{"compound": "FInO", "space_group": "R-3m, #166", "method": "DFT-PBEsol", "crystal density [g cm⁻³]": 6.992, "mean distance to the closest neighbouring atom [Å]": 2.215, "lattice parameter along the a axis [Å]": 3.654, "unit cell dimension c [Å]": 18.46, "average of the 8 shortest interatomic distances from the In site [Å]": 2.272, "experimental value": "FInO (Fddd): density 6.6 g/cm³"}
{"compound": "fluorite CdF2", "space_group": "Fm-3m, #225", "system": "(001) biaxial strain, ε = +1.6%", "method": "DFT-PBEsol", "crystal density [g cm⁻³]": 6.246, "mean distance to the closest neighbouring atom [Å]": 2.351, "shortest Cd–X distance (X in the first shell) [Å]": 2.351, "longest Cd bond length in the first coordination shell [Å]": 2.351, "perpendicular strain ε_⊥ along the (001) normal [%]": -1.210, "experimental value": "unstrained CdF2 (Fm-3m): density 6.33 g/cm³ (298 K)"}
{"compound": "AlIn2N2P", "space_group": "I-4m2", "method": "DFT (r2SCAN)", "crystal density [g cm⁻³]": 5.378, "mean distance to the closest neighbouring atom [Å]": 2.133, "lattice parameter along the a axis [Å]": 3.627, "unit cell dimension c [Å]": 14.81, "average of the 4 shortest interatomic distances from the In site [Å]": 2.331}
{"compound": "B2 MgTl", "space_group": "Pm-3m", "method": "DFT-PBEsol", "crystal density [g cm⁻³]": 8.000, "mean distance to the closest neighbouring atom [Å]": 3.136, "lattice parameter along the a axis [Å]": 3.621, "average of the 8 shortest interatomic distances from the Tl site [Å]": 3.136, "experimental value": "a = 3.64 Å (cP2)"}
{"compound": "CaCd2Sb2", "space_group": "P-3m1, #164", "method": "DFT (r2SCAN)", "crystal density [g cm⁻³]": 5.822, "mean distance to the closest neighbouring atom [Å]": 2.959, "lattice parameter along the a axis [Å]": 4.684, "unit cell dimension c [Å]": 7.634, "average of the 4 shortest interatomic distances from the Cd site [Å]": 2.912, "experimental value": "a = 4.649, c = 7.597 Å (diffraction)"}
{"compound": "ScPt2Sn", "space_group": "Fm-3m", "method": "DFT (r2SCAN)", "crystal density [g cm⁻³]": 12.93, "mean distance to the closest neighbouring atom [Å]": 2.848, "lattice parameter along the a axis [Å]": 6.577, "average of the 8 shortest interatomic distances from the Sn site [Å]": 2.848, "experimental value": "a = 6.514 Å (diffraction)"}
{"compound": "AgCuIn2", "space_group": "Pmm2, #25", "method": "DFT-PBEsol", "crystal density [g cm⁻³]": 8.929, "mean distance to the closest neighbouring atom [Å]": 2.801, "lattice parameter along the a axis [Å]": 3.152, "lattice parameter b [Å]": 4.292, "unit cell dimension c [Å]": 5.514, "average of the 12 shortest interatomic distances from the In site [Å]": 2.995}
{"compound": "AlRhRuTa", "space_group": "P4mm, #99", "method": "DFT (r2SCAN)", "crystal density [g cm⁻³]": 11.75, "mean distance to the closest neighbouring atom [Å]": 2.618, "lattice parameter along the a axis [Å]": 3.003, "unit cell dimension c [Å]": 6.454, "average of the 14 shortest interatomic distances from the Ta site [Å]": 2.883}